Calculated properties

ordered SnSe1.75S0.25 (R3m, No. 160) / SCAN+rVV10 / formation energy per atom: -0.4 eV/atom
AgScO2 (R-3m, No. 166) / PET-OMat-S (machine-learned potential) / lowest q = 0 optical phonon frequency ν_opt (minus sign if imaginary): -267.2 cm^-1
epsilon-tantalum(III) nitride (P-62m, No. 189), external pressure of 6 GPa / HISS / density of states N(E) averaged over approximately EF ± 0.2 eV: 0.058 states/eV per atom
KTlPb2Br6 (R3, No. 146) / r2SCAN meta-GGA (remark: without LO-TO splitting) / highest-frequency Γ mode without LO–TO splitting: 148 cm^-1
InFeF6 (P-1, No. 2), ε_[11-20] = -1%, uniaxial / r2SCAN+rVV10 / theoretical band gap: 2.7 eV
InTlBi2 (I-42d, No. 122) / r2SCAN+SOC / atomic volume: 40 Å³/atom
NbIrP (P-62m), on the lattice of ZrIrP / HSE06 hybrid DFT / density of states N(E) averaged over approximately EF ± 0.2 eV: 0.438 states/eV per atom
cobalt diboride (Pmmn, No. 59) / MS-B86bl / atomic volume: 8 Å³/atom
K2Te (Fm-3m), +3% uniaxial strain along [001] / r2SCAN meta-GGA (remark: without LO-TO splitting) / highest-frequency Γ mode without LO–TO splitting: 112 cm^-1
CaCuN (P42/mmc, No. 131) / r2SCAN meta-GGA / a: 3.678 Å / c-axis lattice parameter: 6.764 Å / volumetric mass density: 4.270 g/cm^3 / mean distance to the closest neighbouring atom: 2.059 Å
ScNbS4 (C2/m, No. 12) / LC-ωPBE / atomic volume: 24 Å³/atom
Zr2N (P42/mnm) / WC / atomic volume: 16 Å³/atom
RbY2InS4 (P-6m2), +1% biaxial strain in the (11-20) plane / HSE06 hybrid DFT / theoretical band gap: 2.4 eV
ZrVSi (P4/nmm, No. 129) / WC / theoretical band gap: 0.0 eV
PbSi7C8 (F-43m, No. 216) / DFT (PBEsol) / atomic volume: 11 Å³/atom
CaMgPd2Ge2 (P-3m1, No. 164) / r2SCAN meta-GGA / atomic volume: 19 Å³/atom
Ti2VSi2 (P4/mbm, No. 127) / AM05 / formation energy per atom: -0.8 eV/atom
SrPt3Si2 (P6/mmm, No. 191) / optB88-vdW / atomic volume: 18 Å³/atom
Ta2PtAg3 (R-3m) / HSE06 hybrid DFT / density of states N(E) averaged over approximately EF ± 0.2 eV: 0.866 states/eV per atom
rhombohedral tetraaluminium tricarbide (R-3m, No. 166), -2% isotropic strain within the (10-10) plane / PET-OMAD-S (machine-learned potential) / atomic volume: 11 Å³/atom; vs expt.: unstrained Al4C3 (R-3m): volume 11.42 Å³/atom (diffraction)
ordered Cs0.5Rb0.5I0.5Br0.5 (Imm2, No. 44) / r2SCAN+D3(BJ) / mean high-frequency relative permittivity: 2.555 / static refractive index n(0) averaged over directions: 1.598
B2Al4AsSb5 (P3m1, No. 156) / r2SCAN meta-GGA / formation energy per atom: 0.0 eV/atom
Sn3PbSi2 (Imm2, No. 44), +2.4% isotropic strain within the (100) plane / r2SCAN meta-GGA / lowest q = 0 optical phonon frequency ν_opt (minus sign if imaginary): 35.46 cm^-1
CaZnAsN (P4/nmm), on the lattice of CaNiAsN / r2SCAN+SOC / density of states N(E) averaged over approximately EF ± 0.2 eV: 0.169 states/eV per atom